Calculated properties

r²SCAN run on orthorhombic HfNiGe (No. 62) finished: calculated density = 11.38 g/cm³, average nearest-neighbor distance ⟨dNN⟩ = 2.502 angstrom, lattice constant a = 6.482 angstrom, lattice parameter b = 3.844 angstrom, c lattice constant = 7.260 angstrom, average Hf-site bond length (11 nearest neighbors) = 2.853 angstrom; vs expt.: a = 6.5, b = 3.81, c = 7.29 Å (quoted from experiment, on the paper's own axes)